{"formula": "Ca3PI3", "sg": "Pm-3m, No. 221", "xc": "r²SCAN+rVV10", "magnetic moment [μB/atom]": 0.0}
{"formula": "LaSb2", "sg": "I4/mmm", "case": "(101) surface", "xc": "r²SCAN+rVV10", "vacuum work function [eV]": 4.2}
{"formula": "defect chalcopyrite ZnGa2Se4", "sg": "I-4, No. 82", "case": "(102)-oriented surface", "xc": "r²SCAN+rVV10", "ionization potential (semilocal DFT) [eV]": 6.25, "electron affinity E_ea calculated with a semilocal XC functional [eV]": 4.19}
{"formula": "Ho2NiPd2Sb2", "sg": "P-4m2, No. 115", "xc": "DFT-PBEsol", "V/N [Å3/atom]": 19}
{"formula": "GaAl3Sb4", "sg": "P-43m", "xc": "r²SCAN+D4", "V/N [Å3/atom]": 29}
{"formula": "FeSi-type RhGe", "xc": "DFT (r2SCAN)", "magnetic moment [μB/atom]": 0.0}
{"formula": "BaLaAl4H", "sg": "P3m1", "xc": "DFT (r2SCAN)", "magnetic moment [μB/atom]": 0.0}
{"formula": "Sr2BiGaO6", "sg": "R-3", "xc": "DFT (r2SCAN)", "theoretical density [g cm⁻³]": 7.01, "ΔE vs. competing phases [meV/atom]": 20, "cohesive energy per atom [eV per atom]": 4.76}
{"formula": "YNi2Ir3", "sg": "P6/mmm", "xc": "DFT (r2SCAN)", "theoretical density [g cm⁻³]": 13.89, "cohesive energy per atom [eV per atom]": 6.24, "density of states at the Fermi level [per eV per atom]": 0.77}
{"formula": "orthorhombic Bi2SiO5", "sg": "Cmc21, No. 36", "xc": "hybrid DFT (HSE06)", "calculated minimum direct band gap [eV]": 4.02}
{"formula": "CaZnOS", "sg": "P63mc, No. 186", "xc": "r²SCAN, with faces that PET-OMat relaxed and DFT didn't", "nanoparticle formation energy at a size of 5 nm, from slabs relaxed only with a machine-learned interatomic potential [eV per atom]": -1.993}
{"formula": "LiBeSi3N5", "sg": "P21, No. 4", "xc": "DFT (r2SCAN)", "magnetic moment [μB/atom]": 0.0}
{"formula": "ordered Ba0.5Sr0.5Pd", "sg": "Fm-3m, No. 225", "case": "(111)-oriented surface", "xc": "DFT (r2SCAN)", "surface energy γ [J m⁻²]": 0.7}
{"formula": "BaAu2", "sg": "P6/mmm, No. 191", "case": "(0001)-oriented surface", "xc": "DFT-PBE", "vacuum work function [eV]": 1.9}
{"formula": "C15 UAl2", "xc": "DFT (r2SCAN)", "E_f [eV per atom]": -0.3, "lab value": "formation enthalpy = -92.45 kJ/mol (298 K, adiabatic calorimetry)"}
{"formula": "Y2Zr3Si3", "sg": "Cmcm", "xc": "DFT (r2SCAN)", "magnetic moment [μB/atom]": 0.0}
{"formula": "LaZnGa", "sg": "P63/mmc, No. 194", "xc": "DFT-PBEsol", "V/N [Å3/atom]": 22}
{"formula": "layered LiRhO2", "xc": "hybrid DFT (HSE06)", "calculated bandgap [eV]": 3.4}
{"formula": "Ag3O", "sg": "P63/m, No. 176", "xc": "DFT (r2SCAN)", "V/N [Å3/atom]": 15, "lab value": "Ag3O (P-31m): volume = 15.16 Å³/atom (diffraction)"}
{"formula": "Cu2GaAl2", "sg": "P-3m1, No. 164", "case": "(11-20)-oriented surface", "xc": "DFT (r2SCAN)", "vacuum work function [eV]": 4.5}
{"formula": "GaAs, doped with 10^18.3 cm⁻³ Mg, grown at 520 °C with anion share 0.9", "xc": "VASP (PBEsol with hybrid band edges)", "log₁₀ of the hole density in cm⁻³": 18.29, "base-10 logarithm of the compensating charge per cubic centimeter": 16.18, "dopant chemical potential relative to saturation [eV]": 0.169}
{"formula": "YRu", "sg": "Pm-3m, No. 221", "case": "(111)-oriented surface", "xc": "DFT-PBE", "surface energy γ [J m⁻²]": 1.4}
{"formula": "Ag on Ag(100), at 300 K and 0.02 ML/s", "xc": "VASP (PBE)", "E_diff (terrace) [eV]": 0.447, "activation energy for step descent [eV]": 0.585, "common logarithm of the number of islands per square centimeter": 11.89, "share of the seed surface remaining bare after 1 ML of growth [%]": 31.1, "fraction exchanged into the seed [%]": 0.0}
{"formula": "Tm(SeO3)Cl", "sg": "Pnma, No. 62", "xc": "hybrid DFT (HSE06)", "remark": "4f levels left out", "calculated minimum direct band gap [eV]": 6.09}
{"formula": "Cs3HF2", "sg": "I4/mmm, No. 139", "xc": "r²SCAN+rVV10", "V/N [Å3/atom]": 27}
{"formula": "CsOs2P2", "sg": "I4/mmm, No. 139", "case": "(001)-oriented surface", "xc": "DFT-PBE", "vacuum work function [eV]": 1.2}
{"formula": "Si: silicon with 1 F, 1 Sb and 1 Si added, structure 2b91be", "xc": "Our DFT code (PBEsol)", "E − E_initial [eV]": -0.81}
{"formula": "HfO2: monoclinic HfO2 with 1 O and 2 Ta added, and 2 Hf removed, in charge state +1, structure 980aeb", "xc": "DFT (r2SCAN)", "E − E_initial [eV]": -2.28}
{"formula": "SnB2O5", "sg": "C2, No. 5", "xc": "DFT (r2SCAN)", "magnetic moment [μB/atom]": 0.0}
{"formula": "BaAcAl6", "sg": "Pmma, No. 51", "xc": "DFT (r2SCAN)", "magnetic moment [μB/atom]": 0.0}
{"formula": "AlGaP2/Si heterojunction with cation–Si interface bonds and +1.25% strain in the Si", "xc": "HSE06 with PBE spin-orbit shift and PBE potential alignment", "remark": "positive if it keeps its carrier in the second material", "valence-band offset ΔE_v [eV]": 1.16, "offset between the conduction band minima [eV]": 0.0774}
{"formula": "Cs3Cu4Se4", "sg": "C2/m", "xc": "DFT-PBE", "E_f [eV per atom]": -0.6}